DFT results

| crystal | symmetry | system | functional | result | measured |
|---|---|---|---|---|---|
| NaCl-type InTe | - | under 6 GPa | PBEsol | lattice constant a 5.964 Å; density 7.590 g/cm³; mean distance to the nearest neighbour 2.982 Å; shortest distance from In to its first shell of neighbours 2.982 Å; longest distance from In to its first shell of neighbours 2.982 Å; change in volume -9.123 % | InTe (NaCl type, Fm-3m): a = 6.154 Å (metastable, retained from high pressure, X-ray powder diffraction); InTe (tetragonal, I4/mcm) at ambient pressure: density 6.29 g/cm³ |
| Au1 Ge1 La1 | P6₃mc, #186 | (0001)-plane biaxial strain: +1.5% | r2SCAN | lattice constant a 4.558 Å; lattice constant c 8.072 Å; density 9.343 g/cm³; mean distance to the nearest neighbour 2.830 Å; shortest distance from Au to its first shell of neighbours 2.649 Å; longest distance from Au to its first shell of neighbours 2.649 Å | unstrained Au1 Ge1 La1 (P63mc): a = 4.462, c = 8.161 Å (diffraction) |